DFT results

Crystal  Space group  Case  Functional  Remark  Result  experimental value
beta-CsCl  -  external pressure of 4 GPa  PET-MAD-S 1.6+D3(BJ) (machine-learned potential)  without LO-TO splitting  highest phonon wavenumber at q = 0 (without LO–TO splitting) 155 cm⁻¹  CsCl (Pm-3m): highest zone-centre phonon = 101 cm⁻¹ (film, far-infrared transmission)
copper sulfide (Cu3S4)  Fd-3m  constrained to the Co3S4 lattice  WC  -  theoretical VBM–CBM gap 0.00 eV  -
cadmium mercury zinc sulfide (Cd2HgZn2S5)  Cm  -  PET-MAD-S 1.6 (machine-learned potential)  without LO-TO splitting  highest phonon wavenumber at q = 0 (without LO–TO splitting) 316 cm⁻¹  -
scandium tantalum indium carbide (ScTaInC)  P63mc  biaxial ε_∥ = -0.8%, (0001) plane  PET-OMAD-S (machine-learned potential)  -  energy relative to the unstrained structure 1.639 meV/atom; average of the two in-plane principal stresses (tension taken as positive) -2.059 GPa  -
Li2PtGa  F-43m  -1.5% biaxial strain in the (110) plane  SevenNet-l3i5 (machine-learned potential)  -  energy relative to the unstrained structure 3.019 meV/atom; average of the two in-plane principal stresses (tension taken as positive) -2.407 GPa  -
AlB2N3  Cm  at 6 GPa  rev-vdW-DF2  -  a-axis lattice constant 4.621 Å; unit cell dimension b 7.907 Å; unit-cell edge length c 3.119 Å; crystal density 2.898 g/cm3; mean nearest-neighbour (NN) spacing 1.513 Å; shortest Al–X distance (X in the first shell) 1.824 Å  -
AlBN2  Pmm2  at 6 GPa  r2SCAN+rVV10  -  electron band mass 0.61 m₀  -
GeTiO4  F-43m  biaxial ε_∥ = -4.5%, (001) plane  PET-OMat-S (machine-learned potential)  -  V/N 22.5 Å^3/atom  -
lutetium yttrium oxide (LuYO3)  P3m1  -  PBE  -  hole effective mass (harmonic mean over directions) 0.877 m₀; Hill-averaged shear modulus G_H 41.64 GPa; isotropic Young's modulus in the Voigt–Reuss–Hill (VRH) scheme 114.2 GPa; C11 252.5 GPa; C12 144.1 GPa  -
gallium aluminum arsenide (GaAl2As3)  P3m1  -  PBE0  -  theoretical VBM–CBM gap 2.60 eV  -
InGaSSe  P3m1  +3.6% biaxial strain in the (0001) plane  LDA  -  energy relative to the unstrained structure 18.36 meV/atom; average of the two in-plane principal stresses (tension taken as positive) 3.326 GPa  -
Tl3ClBr2  P-6m2  biaxial ε_∥ = -1.2%, (0001) plane  PET-MAD-S 1.6 (machine-learned potential)  -  V/N 35.4 Å^3/atom  -
lead cadmium zinc selenide (Pb2Cd3ZnSe6)  P4/mmm  -  PBEsol  -  theoretical VBM–CBM gap 0.00 eV  -
barium strontium hafnium oxide (BaSrHf2O6)  P4/mmm  biaxial ε_∥ = -1%, (100) plane  PBEsol  -  energy relative to the unstrained structure 3.898 meV/atom; average of the two in-plane principal stresses (tension taken as positive) -4.280 GPa  -
Au2HgSiTe4  I-42m  -  SevenNet-0 (machine-learned potential)  -  Hill-averaged shear modulus G_H 5.46 GPa; isotropic Young's modulus in the Voigt–Reuss–Hill (VRH) scheme 15.73 GPa; C11 50.52 GPa; C12 41.62 GPa; C13 41.12 GPa; C33 49.18 GPa  -
cadmium zinc telluride (CdZn3Te4)  Cm  -  Stillinger-Weber (force field)  -  V/N 29.7 Å^3/atom  -
PtRu2  I4/mmm  -  PBE  -  wavenumber of the lowest-lying optical phonon at the Brillouin zone centre (negative if imaginary) 113.1 cm⁻¹  -
tetrataenite (NiFe)  -  -  PBE  -  V/N 11.5 Å^3/atom  volume = 11.49 Å³/atom (diffraction)
potassium molybdenum sulfide (KMoS2)  P-1  uniaxial ε_[100] = +2%, ε_⊥ = 0  PBE  -  electron band mass 0.64 m₀  -
InS  Pnnm  -  r²SCAN  -  V/N 24.9 Å^3/atom  volume = 23.29 Å³/atom (diffraction)
barium lead zirconium oxide (BaPbZr2O6)  I4mm  biaxial ε_∥ = -1.6%, (001) plane  PBEsol  -  a-axis lattice constant 5.788 Å; unit-cell edge length c 8.551 Å; crystal density 7.223 g/cm3; mean nearest-neighbour (NN) spacing 2.160 Å; shortest O–X distance (X in the first shell) 2.003 Å; largest O–ligand distance in the first coordination shell 2.273 Å  -
tetragonal SrC2  -  uniaxial strain ∥ [110]: +1.5%  r²SCAN  -  energy relative to the unstrained structure 1.214 meV/atom; uniaxial stress (+ tensile, − compressive) 1.321 GPa  -
tantalum aluminum carbide (Ta2Al3C4)  P63/mmc  uniaxial strain ∥ [1-100]: -1%  PET-MAD-S 1.6 (machine-learned potential)  -  energy relative to the unstrained structure 1.245 meV/atom; uniaxial stress (+ tensile, − compressive) -3.551 GPa  -
ScCN  C2/m  -  LDA  doubtful: it includes the strain energy of another functional's geometry  E_form -0.69 eV/atom  -
calcium chromium oxide (CaCrO4)  I41/amd  +1.5% equibiaxial strain in (001), other strain components zero  PET-OMat-S (machine-learned potential)  -  energy relative to the unstrained structure 2.609 meV/atom; average of the two in-plane principal stresses (tension taken as positive) 1.853 GPa  -
Hf2ZrVN4  Pmm2  -  r²SCAN  doubtful  mean density of states in a window of roughly ±0.2 eV centred on E_F 0.451 states/eV per atom  -
silver indium oxide (AgInO2)  R-3m  -  MACE-MPA-0 (machine-learned potential)  -  E_form -1.06 eV/atom  -
wurtzite BN  -  -  r2SCANh  -  theoretical VBM–CBM gap 6.47 eV  BN (hexagonal, P63/mmc): band gap = 6.4 eV (approximate)
PbTiO3  P4mm  -  MACE-MPA-0+D3(BJ) (machine-learned potential)  -  V/N 13.0 Å^3/atom  volume = 12.68 Å³/atom (298 K, diffraction)
Ni2TeO  P4/mmm  -  PBEsol  not the ground state  E_form 0.25 eV/atom  -
Zn4SSe3  Cm  -  PBEsol  -  E_form -0.70 eV/atom  -
magnesium mercury fluoride (MgHgF4)  Cmmm  biaxial ε_∥ = +0.8%, (100) plane  LDA  -  theoretical minimum direct band gap 2.418 eV  -